DFT results

Compound	Symmetry	Case	Theory	Remark	Result	experiment
In4AlAs5	R3m, #160	-	PET-OMAD-S (machine-learned potential)	-	energy of formation -0.23 eV per atom	-
GeSn3Si2N8	C2	neutral Sn vacancy (site 2 of 2), 28-atom cell, from the pure elements	DFT-LDA	doubtful: it includes the strain energy of another functional's geometry	defect formation energy 8.42 eV	-
MgCd4Se5	I-4m2, #119	(100) face, 8.6 Å thick film	MACE-MPA-0 (machine-learned potential)	-	surface energy 0.29 J/m²	-
LiYS2	R-3m, #166	-	DFT (PBEsol)	-	computed band gap 1.73 eV	-
alpha-MoGe2	-	-	DFT (PBEsol)	doubtful: it includes the strain energy of another functional's geometry	energy of formation -0.24 eV per atom	-
In4B2AsP5	Cm, #8	-	PBE+D4	doubtful: it includes the strain energy of another functional's geometry	energy of mixing from In2BAs3 and In2BP3 in the Imm2 structure -16.05 meV/atom	-
orthorhombic PdGe	-	-	DFT-LDA	doubtful: it includes the strain energy of another functional's geometry	energy of formation -0.51 eV per atom	-
TaMn2Al	Fm-3m, #225	(110) face, 8.4 Å thick film	DFT (PBEsol)	-	work function 4.75 eV	-
GeAsSe	-	neutral Ge vacancy (site 2 of 2) in a sheet, 24-atom cell, from the pure elements	PET-OMat-S+D3(BJ) (machine-learned potential)	-	defect formation energy 2.10 eV	-
Ge2STe	Cm, #8	(010) face, 16.1 Å thick film	HSE06 hybrid DFT	-	electron affinity 3.89 eV	-
PtS2	P-3m1, #164	-	CHGNet 0.3.0+D3(BJ) (machine-learned potential)	-	volume 17.3 Å³ per atom	volume 18.26 Å³/atom (diffraction)
LiYAlSi2	Imm2, #44	-	DFT (PBE)	-	volume 19.2 Å³ per atom	-
Ba2SrHfTi2O9	Cmmm, #65	-	DFT-LDA	doubtful: it includes the strain energy of another functional's geometry	energy of mixing from Ba2SrTi3O9 and Ba2SrHf3O9 in the Cmmm structure 11.46 meV/atom	-
CoNiCu	P3m1, #156	(11-20) face, 6.2 Å thick film	DFT (PBEsol)	-	surface energy 2.49 J/m²	-
HfNiGe2	Pmn21, #31	(100) face, 7.8 Å thick film	r2SCAN meta-GGA	-	computed band gap 0.00 eV	-
InGa3AlAs5	Cm, #8	-	PET-OMAD-S (machine-learned potential)	-	shear modulus (Hill average) 32.88 GPa; Young's modulus (Hill average) 83.63 GPa	-
Lu3Sc5Te	P-62m, #189	-	WC	-	computed band gap 0.00 eV	-
TeMoO6	P4mm	-	DFT (PBE)	doubtful: it includes the strain energy of another functional's geometry	energy of formation -0.98 eV per atom	-
SnCdSeTe	R3m, #160	(11-20) face, 6.5 Å thick film	DFT (PBE)	-	mean distance to the nearest neighbour 2.758 Å; distance between the film's outermost nuclei 5.405 Å; shortest distance between two atoms 2.667 Å	-
MgHfN2	I-42d	(110) surface, 3.4 Å film	DFT (PBE)	-	electron affinity 2.71 eV	-
gamma-Ge3N4	Fd-3m, #227	In_{Ge} center (4-fold site), 16.7% In doping	DFT-LDA	-	net spin moment of the cell 0.994 μB; largest spin moment on one atom 0.179 μB	-
MgCd2ZnSe4	I-4, #82	-	HSE06@PBE	-	computed widest gap near the Fermi level 1.986 eV; computed gap between filled and empty levels 1.986 eV	-
Co2RhAl3	P-3m1, #164	-	PW91	doubtful	density of states within about 0.4 eV of the Fermi level 0.408 states/eV per atom	-
MoN	P63/mmc, #194	-	LAK	-	density of states within about 0.4 eV of the Fermi level 0.376 states/eV per atom	-
GeSiO4	P-421m, #113	neutral v_{Si} center, relative to the pure elements, supercell of 24 atoms	r2SCAN meta-GGA	doubtful: it includes the strain energy of another functional's geometry	defect formation energy 15.21 eV	-
Si2CGe	R3m, #160	neutral C_{Ge} center, +0.5% biaxial strain in the (0001) plane of the ordered structure, 28-atom supercell, referenced to the pure elements	SCAN	doubtful: it includes the strain energy of another functional's geometry	defect formation energy -0.80 eV	-
In3GaTe2Se2	P3m1, #156	neutral In_{Te} center (next to 3 Ga), supercell of 32 atoms	PBEsol+D3(BJ)	doubtful: the moment doesn't fit the electron count, so bands are partly filled on this k-mesh	computed gap between filled and empty levels 0.000 eV	-
Cd2TeSe	P-4m2	V substituting for Cd, 1 in 16	r2SCAN meta-GGA	-	substitution energy 0.53 eV	-
InGaNAs	P3m1, #156	neutral v_{Ga} center, relative to the pure elements, supercell of 36 atoms	DFT (PBEsol)	-	defect formation energy 2.51 eV	-
ZnSiN2	R3m, #160	neutral v_{N} center (next to 1 Si), supercell of 28 atoms	DFT (PBEsol)	-	net spin moment of the cell 0.999 μB; largest spin moment on one atom 0.141 μB	-
ZrTi5N6	C2/m, #12	(010) face, 13.7 Å thick film	r²SCAN+rVV10	doubtful: it includes the strain energy of another functional's geometry	surface energy 3.25 J/m²	-
C11b HfPd2	-	Pt_{Pd} center, 1 out of 18	r2SCAN meta-GGA	-	density of states within about 0.4 eV of the Fermi level 0.497 states/eV per atom	-